DFT results

Q: What does DFT (PBEsol) give for Ni6BSi2 [P-62m] (-1.6% uniaxial strain along [0001])?
A: The average volume per atom is 9.9 Å³ per atom.
When unstrained Ni6BSi2 (P-62m) is measured, the volume is 10.38 Å³/atom (diffraction).

Q: What does rVV10 give for orthorhombic Pb2SSe [Amm2, #38]?
A: The average volume per atom is 28.4 Å³ per atom.

Q: What does DFT-LDA give for ScTaO4 [P-4m2]?
A: The average volume per atom is 10.1 Å³ per atom.

Q: What does r2SCAN meta-GGA give for monoclinic cadmium zinc telluride (CdZnTe2) [Cm, #8]?
A: The average volume per atom is 31.8 Å³ per atom.

Task: estimate the DFT (PBE) result for CuAu-ordered GaInSb2 [P-4m2, #115].
Answer: average volume per atom 33.2 Å³ per atom

Task: estimate the DFT (PBE) result for orthorhombic NiSi [Pnma, #62] (+2.4% biaxial strain in the (001) plane).
Answer: average volume per atom 12.5 Å³ per atom
Experiment gives unstrained NiSi (Pnma) a volume of 12.15 Å³/atom (diffraction).

Task: estimate the PET-OMAD-S (machine-learned potential) result for tetragonal Ge2SSe [P4/mmm, #123].
Answer: average volume per atom 20.3 Å³ per atom

Q: What does PET-OMAD-S (machine-learned potential) give for rhombohedral As3Ga4P [R3m, #160]?
A: The average volume per atom is 22.0 Å³ per atom.

Task: estimate the DFT (PBE) result for tetragonal hafnium titanium sulfide (HfTiS4) [P-4m2, #115] (at 8 GPa).
Answer: average volume per atom 18.1 Å³ per atom

Q: What does SevenNet-0 (machine-learned potential) give for tetragonal Mo6PtAl intermetallic [P-4m2, #115] (+1.5% uniaxial strain along [100])?
A: The average volume per atom is 15.7 Å³ per atom.

Task: estimate the DFT-LDA result for trigonal cobalt nickel silicide (Co3Ni4Si4) [P3m1, #156].
Answer: average volume per atom 10.7 Å³ per atom

Task: estimate the PET-OMat-S (machine-learned potential) result for Ce4AuCdCu2 [Pmmm].
Answer: average volume per atom 22.5 Å³ per atom

Task: estimate the r2SCAN meta-GGA result for monoclinic GeO6Si2 [C2, #5].
Answer: average volume per atom 12.9 Å³ per atom

Task: estimate the DFT (PBE) result for tetragonal strontium ruthenium niobium oxide (Sr2RuNbO6) [P4/mmm, #123].
Answer: average volume per atom 13.0 Å³ per atom

Task: estimate the SevenNet-0 (machine-learned potential) result for MoAs [P63/mmc].
Answer: average volume per atom 16.5 Å³ per atom

Task: estimate the DFT (PBEsol) result for monoclinic C6Si5Sn [Cm, #8] (+1.2% biaxial strain in the (001) plane).
Answer: average volume per atom 11.4 Å³ per atom

Q: What does DFT (PBE) give for Hg2SeTe [P3m1]?
A: The average volume per atom is 33.8 Å³ per atom.

Task: estimate the vdW-DF-cx result for cubic SrZrO3 [Pm-3m].
Answer: average volume per atom 14.2 Å³ per atom
In the lab, SrZrO3 (Pnma) shows a volume of 13.79 Å³/atom (diffraction).

Q: What does DFT-LDA give for cubic yttrium phosphide (YP) [Fm-3m, #225]?
A: The average volume per atom is 21.4 Å³ per atom.
As measured, it has a volume of 22.69 Å³/atom (diffraction).

Q: What does PET-OMat-S (machine-learned potential) give for VNb3N4 [R-3m] (at 15 GPa)?
A: The average volume per atom is 10.0 Å³ per atom.

Q: What does DFT (PBE) give for tetragonal sodium tantalum bismuth oxide (Na2TaBiO6) [P4/mmm, #123] (+2% uniaxial strain along [100])?
A: The average volume per atom is 13.8 Å³ per atom.

Task: estimate the DFT (PBEsol) result for TaNbV2O10 [Pm] (-2.4% biaxial strain in the (100) plane).
Answer: average volume per atom 12.6 Å³ per atom

Q: What does DFT (PBEsol) give for wurtzite SeZn?
A: The average volume per atom is 22.4 Å³ per atom.
Measurements on it find a volume of 22.39 Å³/atom (diffraction).

Q: What does r2SCAN meta-GGA give for Ti2CuAl [P4/mmm] (+0.5% biaxial strain in the (001) plane)?
A: The average volume per atom is 15.1 Å³ per atom.

Task: estimate the MACE-MPA-0 (machine-learned potential) result for monoclinic Cd6S3Se2Te [Cm, #8] (-1% biaxial strain in the (001) plane).
Answer: average volume per atom 28.9 Å³ per atom

Task: estimate the WC result for geikielite (MgO3Ti).
Answer: average volume per atom 10.3 Å³ per atom
As measured, MgO3Ti (R-3) has a volume of 10.25 Å³/atom (diffraction).

Task: estimate the Tersoff (force field) result for zinc-blende GeSi (-0.75% biaxial strain in the (001) plane).
Answer: average volume per atom 21.1 Å³ per atom

Task: estimate the MACE-MPA-0 (machine-learned potential) result for monoclinic lithium niobium oxide (LiNbO3) [C2/m, #12].
Answer: average volume per atom 12.7 Å³ per atom
When LiNbO3 (R3c) is measured, the volume is 10.55 Å³/atom (diffraction).

Task: estimate the DFT-LDA result for MgGeN2 [P3m1].
Answer: average volume per atom 11.7 Å³ per atom

Q: What does DFT (PBEsol) give for tetragonal barium titanium tantalum oxide (Ba2TiTaO6) [P4/mmm, #123] (+0.5% biaxial strain in the (001) plane)?
A: The average volume per atom is 13.2 Å³ per atom.

Task: estimate the BKS (force field) result for alpha-quartz O2Si [P3_121, #152] (+3% biaxial strain in the (11-20) plane).
Answer: average volume per atom 13.5 Å³ per atom
In experiments on unstrained O2Si (P3221), the volume is 12.57 Å³/atom (diffraction).

Q: What does PET-MAD-S 1.6 (machine-learned potential) give for tetragonal lithium lanthanum antimonide (LiLaSb2) [P4/nmm, #129]?
A: The average volume per atom is 26.8 Å³ per atom.